We ran rVV10 on C4H5N3O2 (space group P1) and found that its volume is 9.3 Å³/atom. Measurements on C4H5N3O2 (P1) find a volume of 9.69 Å³/atom (105 K, diffraction).
We ran OFR2 on FeSi (space group Pm-3m) and found that its volume is 10.2 Å³/atom.
We ran r²SCAN on Cu3Li (space group Pm-3m) and found that its volume is 11.6 Å³/atom.
When Fe6C3N2 (space group R-3m) (under 4 GPa) is calculated with HSE06, the volume is 8.7 Å³/atom.